* MnCoPd2Cu8 in I4mm: MACE-MPA-0 (machine-learned potential) (remark: without LO-TO splitting) highest Γ-point phonon frequency 230 cm-1
* BaPb₃Pd in I4mm: PET-OMat-S (machine-learned potential) average volume per atom 31.0 Å3/atom
* SnTe₃ in Cmcm: r2SCAN (remark: doubtful: it includes the strain energy of another functional's geometry) energy relative to the P4/nmm phase 14.81 meV per atom
* InO₆ScY₂ in R3̄: SevenNet-l3i5+D3(BJ) (machine-learned potential) single-crystal elastic constant C44 49.14 GPa, Hill-averaged Poisson ratio 0.289, longitudinal wave speed cL in a polycrystal 6.230 km s⁻¹, isotropic aggregate VS 3.392 km s⁻¹, elastic-constant Debye temperature TD 471.6 K
* Ge₂HgS₂Te in P3̄m1, under 1.5 GPa pressure: r2SCAN average volume per atom 21.8 Å3/atom
* rhombohedral CuO₂Sc, (0001) plane strained biaxially by +1.5%: HSE06 average volume per atom 13.2 Å3/atom [expt.: unstrained CuO2Sc (R-3m): volume = 12.75 Å³/atom (diffraction)]
* Hg₂InRbTe₄ in I222: r2SCAN isotropic aggregate VS 1.153 km s⁻¹, elastic-constant Debye temperature TD 111.8 K
* F₄Si in C2/c: optB86b-vdW theoretical direct band gap 8.049 eV
* PdTa in P4/nmm, (001) plane strained biaxially by +3%: LDA theoretical VBM–CBM gap 0.00 eV
* Te2As2Se in R-3m: rev-vdW-DF2 (remark: doubtful: the gap is so narrow that the bands may be inverted) directionally averaged hole effective mass (harmonic mean) 0.172 m_0
* ordered Zr₀.₅Ti₀.₅O₂ in P4̄2₁m, ε_[001] = -1%, uniaxial: GW (G0W0 from r2SCAN) theoretical direct band gap 4.022 eV [expt.: unstrained Zr0.5Ti0.5O2 (alloy, Pbcn): band gap = 3.65 eV (diffuse reflectance at room temperature)]
* CdZn3Se3Te in Imm2: DD-RSH-CAM theoretical VBM–CBM gap 1.63 eV
* Al₃Si₂Y₂ in C2/m: PBEsol D(E) averaged from about 0.2 eV below to about 0.2 eV above EF 0.297 states/eV per atom
* SnGeSe2 in C2/m, -2% uniaxial strain along [0001]: PET-MAD-S 1.6 (machine-learned potential) strain energy 1.589 meV per atom, σ (uniaxial, tension positive) -1.015 GPa
* CuAu-ordered CuInS₂ in P4̄m2: PBEsol lowest zone-center optical phonon frequency (negative if imaginary) 65.31 cm-1, reflectance (589 nm) 26.59 %, index of refraction at 589 nm 2.853, extinction coefficient k at 589 nm 0.836, index of refraction at 193 nm 1.821, extinction coefficient k at 193 nm 1.774 [expt.: CuInS2 (chalcopyrite, I-42d): refractive index = 2.6]
* AlMg₂NaS₃Se in Cm: HSE06 average volume per atom 23.5 Å3/atom